Computed values

Formula, Symmetry, Case, observed, Functional, Remark, Result
ordered Hf0.5Ti0.5I4, "P2, #3", "+1% strain along [010], no Poisson relaxation", -, LDA, -, theoretical energy band gap 0.93 eV
B32 LiZn, -, -, volume = 15.14 Å³/atom (diffraction), LDA, -, V/N 12.9 Å^3/atom
LuLaIr6B4, "P6/mmm, #191", under uniaxial strain of -3% in the [0001] direction, -, PBE, doubtful, strain energy 7.303 meV/atom
CsPbBr2I, "P4/mmm, #123", +0.8% (100) biaxial strain, -, GW (G0W0@PBE), -, theoretical energy band gap 2.10 eV